| Crystal | Space group | Case | Method | Result | measured |
|---|---|---|---|---|---|
| Zr2CN4 | P-3m1 | - | PBE0 | calculated E_g (direct) 4.119 eV | - |
| Cd₃MgSe₄ | #215 | on the lattice of MgCd3S4 | HSE | calculated E_g (direct) 2.457 eV | - |
| Al₂GaN₃ | #164 | at 12 GPa | B3PW91 | calculated E_g (direct) 6.259 eV | Al2GaN3 (alloy, P63mc): band gap 4.87 eV (film, optical transmittance and reflectance) |
| InO₃Sb | #160 | at 1.5 GPa | r²SCAN+rVV10 | calculated E_g (direct) 4.074 eV | - |
| H₆IrNaSr | #216 | - | HSE12 | calculated E_g (direct) 5.188 eV | - |
| Ga₄SSe₃ | #186 | -2.4% biaxial strain in the (0001) plane | HSE06+D3(BJ) | calculated E_g (direct) 2.592 eV; strain energy 11.68 meV/atom; half-trace of the in-plane stress tensor (compression negative) -3.543 GPa | - |
| KNaO₆Ta₂ | #225 | - | LMBJ | calculated E_g (direct) 3.872 eV | - |
| monoclinic tungsten trioxide | #14 | -1% uniaxial strain along [100] | HSE | calculated E_g (direct) 2.790 eV | unstrained WO3 (P21/c): smallest direct gap 3.5 eV (direct optical gap, photoelectrochemical) |
| Al₃As₂InSb₂ | #160 | -3% biaxial strain in the (0001) plane | DD-r²SCANH | calculated E_g (direct) 1.322 eV | - |
| Sc8Te7S5 | C2 | - | HSE | calculated E_g (direct) 1.011 eV | - |
| InAl2NAs2 | Imm2 | - | r²SCAN+SOC | calculated E_g (direct) 0.498 eV | - |
| AsB₂N | #122 | on the lattice of B2NP | HSE | calculated E_g (direct) 3.143 eV | - |